Compound & Symmetry & Case & expt. & Functional & Volume [Å³ per atom] \\
\hline
AlCuMg$_{2}$Se$_{4}$ & I$\bar{4}$2m, #121 & ε$_{biax}$ = -1.5% in the (100) plane & - & AM05 & 23.6 \\
Sc$_{2}$Sb & P4/nmm, #129 & - & volume 23.09 Å³/atom (293 K, diffraction) & PBEsol & 22.4 \\
AuPd$_{3}$Ca$_{8}$ & P422, #89 & - & - & MACE-MPA-0 (machine-learned potential) & 28.6 \\
AlPtSc & P$\bar{6}$2m, #189 & - & - & r2SCAN & 17.5 \\
TiAg$_{2}$BeO$_{4}$ & I$\bar{4}$2m, #121 & - & - & PBEsol & 11.8 \\
Au$_{3}$FrSeS & Cm, #8 & - & - & r2SCAN & 31.6 \\
AuSrO$_{2}$ & P4/mmm, #123 & - & - & PET-OMAD-S (machine-learned potential) & 14.8 \\
zircon VLuO$_{4}$ & - & +1.2% [001] uniaxial strain & unstrained VLuO4 (I41/amd): volume 12.80 Å³/atom (298 K, diffraction) & r2SCAN+D3(BJ)-ATM+SOC & 12.7 \\